Crystal	Symmetry	System	Method	Remark	Result	experimental value
Y2AgAlO5	P-6m2	-	DFT-HSE06	-	computed band gap 4.21 eV	-
Dy4Mg7Ge6	C2/m	(31-4) surface plane	DFT-r2SCAN	-	work function 3.79 eV	-
CaTiTeO6	P21	-	DFT-r2SCAN	-	density 4.72 g/cm³; cohesive energy 5.28 eV/atom	-
Ge17Se2	R-3m	-	r2SCAN+rVV10	-	energy of formation -0.02 eV/atom	-
SrIn2Se2	R-3m	-	r2SCAN+rVV10	-	volume 29.1 Å³/atom	-
ZnGaPS	R3m	-	r2SCAN+rVV10	-	density 4.16 g/cm³; energy above competing phases 25 meV/atom; cohesive energy 3.55 eV/atom	-
Dy3SbO6	I213	-	DFT-r2SCAN	-	density 7.75 g/cm³; energy above competing phases 129 meV/atom	-
ordered TiGe0.75Si0.25	P21/m	-	DFT-r2SCAN	-	bulk modulus 141 GPa	-
AgSbO3	R-3c	(11-26) surface plane, slab: large	the study of adsorption in HSE06 (starting from r2SCAN's structures)	-	adsorption energy of OH by HSE06 -0.01 eV	-
Ca3Bi2Al2O3	R32	-	DFT-r2SCAN	-	shear modulus 33 GPa; Young's modulus 83 GPa	-
CoAsP	Pbca	-	DFT-HSE06	-	computed band gap 1.20 eV	-
Mg3Rh6Ga2Bi	I4/mmm	-	DFT-r2SCAN	-	density 9.01 g/cm³; energy above competing phases 82 meV/atom; cohesive energy 4.35 eV/atom; states at Fermi level 0.37 per eV per atom	-
Ag10GaAl5F28	P-1	-	r2SCAN+rVV10	-	bulk modulus 68 GPa	-
TaC	P63/mmc	(10-12) surface	DFT-r2SCAN	-	work function 4.33 eV	TaC (Fm-3m): work function 3.8 eV
Fe2Pt3Al	C2/m	-	DFT-r2SCAN	-	density 14.28 g/cm³; energy above competing phases 7 meV/atom; cohesive energy 5.58 eV/atom; states at Fermi level 0.37 per eV per atom	-
Y3Sc7O14	Cm	-	DFT-PBEsol	-	density 4.88 g/cm³; energy above competing phases 14 meV/atom; states at Fermi level 0.11 per eV per atom	-
TiW2O6	P21/c	(100) surface plane	DFT-r2SCAN	-	surface energy 1.64 J/m2	-
Mg2AlB5	R-3m	(0001) surface plane	DFT-r2SCAN	-	surface energy 1.22 J/m2	-
chalcopyrite BeSiAs2	-	-	B3LYP	-	net moment 0.00 μB/atom	-
Ga16TeO24F6	P-3	-	r2SCAN+rVV10	-	density 6.08 g/cm³; energy above competing phases 44 meV/atom; cohesive energy 4.78 eV/atom	-
Pd5Tl3	Cmcm	-	DFT-r2SCAN	-	density 12.92 g/cm³; energy above competing phases 11 meV/atom; cohesive energy 3.60 eV/atom; states at Fermi level 0.35 per eV per atom	-
Na2VCl6	P-3	-	r2SCAN+rVV10	the magnetic order is undecided	net moment 0.11 μB/atom	-
Sc7Ni3Zn2	C2/m	-	DFT-r2SCAN	-	bulk modulus 90 GPa	-
tetragonal Zn2TiO4	-	-	DFT-r2SCAN	-	bulk modulus 179 GPa	Zn2TiO4 (alloy, Fd-3m): bulk modulus 162 GPa (synchrotron XRD in a diamond-anvil cell)